Formula & Space group & Case & Theory & Mean atomic volume [A^3/atom] & experimental value \\
\hline
ordered NbAs$_{0.5}$P$_{0.5}$ & Cm & -2% [100] uniaxial strain & PBE & 16.7 & - \\
Ti2Sn2S5Se3 & Pm & -1.6% uniaxial strain along [100] & rev-vdW-DF2 & 22.2 & - \\
Mg-Ti-Sc compound MgTiSc$_2$ & Pmm2 & at p = 8 GPa & MACE-MPA-0 (machine-learned potential) & 19.5 & - \\
ordered Mg$_{0.25}$Cd$_{0.5}$Zn$_{0.25}$Se & R3m & - & SevenNet-0 (machine-learned potential) & 27.6 & - \\
germanium carbide & P-6m2 & - & PBEsol & 11.0 & - \\
PbHg$_4$S$_5$ (lead mercury sulfide) & Imm2 & biaxial ε$_∥$ = +2%, (100) plane & PBE & 29.2 & - \\
yttrium tetraboride & P4/mbm & - & PBEsol & 10.0 & volume 10.16 Å³/atom (diffraction) \\
LiMgH$_2$ (lithium magnesium hydride) & P4/mmm & at p = 10 GPa & LDA & 9.3 & - \\
cerium hexaboride & Pm-3m & - & PBEsol & 9.8 & volume 10.12 Å³/atom (165 K, diffraction) \\
YAlSe3 & R32 & -1% biaxial strain in the (0001) plane & MACE-MPA-0 (machine-learned potential) & 24.7 & - \\
cubic gallium(III) arsenide & - & - & r²SCAN & 22.7 & volume 22.59 Å³/atom (diffraction) \\
ordered In$_{0.5}$Ga$_{0.5}$P$_{0.5}$Sb$_{0.5}$ & Pmm2 & - & PBE & 28.1 & - \\